DFT results

Pt4Ru3Fe in I4/mmm / HSE06 (remark: not the ground state) / calculated band gap 0.00 eV
half-Heusler PdScSb / HSE06 / calculated band gap 0.48 eV; vs measured: band gap 0.23 eV
Cs2LiInF6 in P-3m1, +0.75% shear strain between [11-20] and [0001] / DD-r2SCANH / calculated band gap 11.22 eV
HfSn2SiO8 in Cmmm / DD-RSH-CAM+SOC / calculated band gap 5.58 eV
antiperovskite Sr3PbO in Pm-3m / r2SCAN (remark: doubtful: the gap is so narrow that the bands may be crossed or inverted) / calculated band gap 0.06 eV
AuSbS2 in Cm / OFR2 / calculated band gap 0.00 eV
HfAl2O5 in C2/c / HSE06 / calculated band gap 5.74 eV
ThAg2K2S4 in C2/m, +1.6% uniaxial deformation along [100] / HSE06 / calculated band gap 2.43 eV